Crystal & Space group & Case & Functional & Remark & Result & measured \\
\hline
neodymium cobaltite & No. 221 & - & DFT (PBEsol) & - & volume 10.2 Å^3/atom & volume = 10.72 Å³/atom (diffraction) \\
LaTaO$_2$S$_2$ & No. 166 & - & DFT (PBE) & doubtful: it includes the strain energy of another functional's geometry & formation energy from the elements -1.79 eV atom⁻¹ & - \\
fcc nickel & - & - & DFT (PBE) & - & bulk modulus 199 GPa & bulk modulus = 180 GPa (fcc, approximate value) \\
TiSi$_2$NbC$_4$ & No. 156 & under biaxial strain of -2.4% in the (0001) plane & PET-OMAD-S (machine-learned potential) & - & volume 11.5 Å^3/atom & - \\
vanadium ditelluride & - & two-dimensional structure & DFT (PBEsol) & - & maximum local spin moment 1.220 μB & - \\
wurtzite indium phosphide & No. 186 & - & Vashishta (force field) & - & volume 25.8 Å^3/atom & InP (F-43m): volume = 25.41 Å³/atom (diffraction) \\
ScInO3 & I4/mcm & - & DFT-LDA & - & volume 12.3 Å^3/atom & - \\
ordered Zr$_{0.5}$Ti$_{0.5}$N & No. 123 & - & DFT (PBEsol) & - & bulk modulus 276 GPa & - \\